{"formula": "Nb2Co7", "sg": "C2/m, monoclinic", "case": "pressurized to 15 GPa", "measured": "Nb2Co7 (C2/m): a = 4.587, b = 8.151, c = 6.222 Å (synchrotron powder X-ray diffraction, on the paper's own axes)", "xc": "PBEsol", "cell length a [Å]": 4.438, "unit-cell edge length b [Å]": 7.794, "lattice constant c [Å]": 5.936, "crystal density [g/cm3]": 10.07, "mean distance to the closest neighbouring atom [Å]": 2.327, "minimum first-shell distance around Nb [Å]": 2.593}
{"formula": "Pd2Ni", "sg": "I4/mmm, tetragonal", "case": "opposite spins on successive (001) layers", "xc": "r²SCAN", "DOS near E_F (about ±0.4 eV) [states/eV per atom]": 1.020, "maximum site-projected spin moment [μ_B]": 1.084, "relative energy E_rel (FM-initialized state taken as zero) [meV per Ni atom]": 21.45}